Computed values

compound; symmetry; functional; result; observed
La₂ZnGe₂; C2/m; HSE06; computed band gap 0.00 eV; -
Sn₃(PO₄)F₃; R3; r2SCAN with spin–orbit coupling; band gap E_g including spin-orbit coupling (r2SCAN) 4.24 eV; optical gap = 4.31 eV (at room temperature, by diffuse reflectance, on a powder)
SrInPuBr6; P-31c; r2SCAN+U; "E above hull 21 meV atom⁻¹; ρ 4.33 g/cc"; -
Y₂Pt₃Al; P6₃/mmc; r2SCAN; "reflectivity (450 nm) 49 %; reflectivity (550 nm) 51 %; reflectivity (633 nm) 58 %; reflectivity (650 nm) 59 %"; -
LiCrMo2O8; P-1; r2SCAN+U; "elastic tensor component C24 -10.3 GPa; elastic tensor component C25 3.1 GPa; elastic tensor component C26 -14.7 GPa; elastic tensor component C34 6.6 GPa; elastic tensor component C35 15.6 GPa; elastic tensor component C36 -16.4 GPa"; -
Y2Ag3SnS6; C2/m; r2SCAN; "principal EFG component V_zz at the Y site 2.58 ×10²¹ V/m²; Y-site field-gradient asymmetry parameter 0.01; principal EFG component V_zz at the Sn site 1.56 ×10²¹ V/m²; Sn-site field-gradient asymmetry parameter 0.17"; -
SrCu₂S₂; I4₁/amd; r2SCAN; "3d orbital population per Cu atom (occupied states) 9.7; occupied Cu 3d band center relative to the valence band maximum -1.44 eV; 3p orbital population per S atom (occupied states) 5.2; occupied S 3p band center relative to the valence band maximum -3.02 eV"; -
Sc₃AsS₂; Immm; r2SCAN; "elastic tensor component C11 177 GPa; elastic tensor component C12 34.7 GPa; elastic tensor component C13 85.4 GPa; elastic tensor component C22 236 GPa; elastic tensor component C23 34.2 GPa; elastic tensor component C33 176 GPa"; -
CrFeCo₁₄; P4/mmm; r2SCAN; "plasma frequency ω_p 3.84 eV; RMS Fermi velocity 3.11 ×10⁵ m/s; ρλ 13.5 ×10⁻¹⁶ Ω m²; lowest free-carrier plasma energy 3.71 eV; maximum Drude plasma frequency 3.91 eV; ρ × λ (best axis) 13.3 ×10⁻¹⁶ Ω m²"; -
CsNpTe2; R-3m; r2SCAN+rVV10; "electron density-of-states effective mass 0.76 m_0; effective density of states in the conduction band at 300 K 1.6e+19 cm^-3; separation between the lowest conduction band and the next one of the same spin 0.44 eV; ΔE from CBM to opposite-spin CBM 0.41 eV; hole eff. mass 0.70 m_0; valence band DOS mass 0.44 m_0"; -
LaNb₂Ga₄; I4/mmm; r2SCAN; "colour parameter L* 76; a* 2; yellowness (b*) -3; chroma in the CIE L*a*b* colour space 4"; -
Ca₂Ir₂Si₂B; C2/m; r2SCAN; "elastic tensor component C44 46.1 GPa; elastic tensor component C55 66.6 GPa; elastic tensor component C66 74.9 GPa; elastic tensor component C15 -20.5 GPa; elastic tensor component C25 8.3 GPa; elastic tensor component C35 27.8 GPa"; -
RbPbCuCl5; C2/c; r2SCAN+U+rVV10; "occupied Cu 3d band center relative to the valence band maximum -3.71 eV; 3p orbital population per Cl atom (occupied states) 5.6; occupied Cl 3p band center relative to the valence band maximum -1.99 eV"; -
TlCrBr₂F; P4/mmm; r2SCAN+U+rVV10; magnetization M 0.00 Bohr magnetons per atom; -
C₁₂H₁₅Cl₂CoN₄O; P-1; HSE06; computed band gap 4.05 eV; -
C13H14N2O4; P21; r2SCAN+rVV10; bulk modulus B_0 15 GPa; -
Sc₅As₄Te; Immm; r2SCAN; bulk modulus B_0 86 GPa; -
BaMg₄Si₃; P4/mmm; r2SCAN; "5p orbital population per Ba atom (occupied states) 6.0; E_F-referenced center of mass of the occupied Ba 5p partial DOS -13.66 eV; 3p orbital population per Si atom (occupied states) 4.2; E_F-referenced center of mass of the occupied Si 3p partial DOS -2.39 eV"; -
K₂Pt(OH)₆; P-3; r2SCAN+rVV10 shifted to the HSE06 gap; "energy at which direct absorption first reaches 1 per micrometre 4.88 eV; computed absorption threshold measured from the band-gap energy 0.34 eV; energy at which direct absorption first reaches 10 per micrometre 5.06 eV; linear absorption coefficient (direct transitions, 589 nm) 0.00 per μm; ideal PCE at 0.5 μm absorber thickness (direct transitions only) 0.0 %"; -
NiPd₂Au; R-3m; r2SCAN; "ρλ figure of merit along the worst transport axis 15.6 ×10⁻¹⁶ Ω m²; current spin polarization 23 %"; -
Ca₂LaPd₉; R-3m; r2SCAN; N(E_F) 0.59 per eV per atom; -
Ni3Cr2O8; C2221; r2SCAN+U; V/N 10.5 Å³/atom; -
Sr₂PdPtN₂; Pmmm; r2SCAN; "colour parameter L* 59; a* 5; yellowness (b*) 4; chroma in the CIE L*a*b* colour space 7"; -
TlBCl4; P-421c; r2SCAN+rVV10; "dE_g/dP -31.7 meV/GPa; computed change in band gap per unit volumetric strain 0.51 eV; computed logarithmic volume derivative of the minimum direct bandgap 0.44 eV; bulk modulus (K) 16.0 GPa"; -